HfGeF6 (Fm-3m) was studied in HSE06, where its calculated VBM–CBM gap equals 6.2 eV. Within HSE06, monoclinic Sc₃Ti₂NbN₆ (C2/m) is found to have a calculated VBM–CBM gap of 0.0 eV. Within HSE06, In7AlAs8 (F-43m) is found to have a calculated VBM–CBM gap of 0.7 eV. Within HSE06, monoclinic Ba₃HfTa₄O₁₅ (Pc) is found to have a calculated VBM–CBM gap of 3.9 eV. Within r²SCAN, Sc2TiZn3 (P4/mmm) is found to have a calculated VBM–CBM gap of 0.0 eV. tetragonal PrCoSb₂ (P4/nmm) was studied in HSE06 (remark: 4f levels left out), where its calculated VBM–CBM gap equals 0.0 eV. Ag3NSeO3 (R3c) was studied in HSE06, where its calculated VBM–CBM gap equals 1.9 eV. Within r²SCAN, tetragonal BaPbF₄ (P4/mmm) is found to have a calculated VBM–CBM gap of 4.4 eV. triclinic C₁₇H₁₃F₄NOS (P-1) was studied in HSE06, where its calculated VBM–CBM gap equals 3.8 eV. Within r²SCAN, orthorhombic Nb₁₄MoRu (Cmmm) is found to have a calculated VBM–CBM gap of 0.0 eV. In experiments on KSnAs (P63mc), the band gap is 0.65 eV (powder, diffuse reflectance). Within HSE06, hexagonal KSnAs (P6₃mc) is found to have a calculated VBM–CBM gap of 0.9 eV. Within HSE06, orthorhombic RaSrMgP₂ (Cmc2₁) is found to have a calculated VBM–CBM gap of 1.6 eV. Within HSE06, monoclinic Au₃Al (C2/m) is found to have a calculated VBM–CBM gap of 0.0 eV. Within r2SCAN+rVV10, monoclinic MgPtCl₆ (C2/m) is found to have a calculated VBM–CBM gap of 1.4 eV. Within HSE06, NaNdGa4S8 (Fddd) (remark: 4f levels left out) is found to have a calculated VBM–CBM gap of 3.1 eV. Experimentally, ZrS2 (1T octahedral layered, P-3m1) has a band gap of 1.68 eV. rhombohedral ZrS₂ (R-3m) was studied in GW (G₀W₀@r2SCAN), where its calculated VBM–CBM gap equals 1.9 eV. monoclinic Tl₂OsBr₄F₂ (C2/m) was studied in HSE06, where its calculated VBM–CBM gap equals 2.0 eV. Within r2SCAN+rVV10, orthorhombic Rb₂TlAgCl₄ (Cmcm) is found to have a calculated VBM–CBM gap of 3.4 eV. Within r2SCAN+U+rVV10, trigonal Hg₃MnS₂F₆ (P-3m1) is found to have a calculated VBM–CBM gap of 3.3 eV. orthorhombic Sr₄Cu₃Zn (Pmm2) was studied in r²SCAN, where its calculated VBM–CBM gap equals 0.0 eV. monoclinic Cs₂(OH)I (P2₁/m) was studied in HSE06, where its calculated VBM–CBM gap equals 4.7 eV. orthorhombic YMgIr (Pnma) was studied in r²SCAN, where its calculated VBM–CBM gap equals 0.0 eV. monoclinic C₈H₁₆N₆S₂ (C2/c) was studied in r2SCAN+rVV10, where its calculated VBM–CBM gap equals 1.7 eV. orthorhombic Pd₁₄CuAu (Amm2) was studied in HSE06, where its calculated VBM–CBM gap equals 0.0 eV.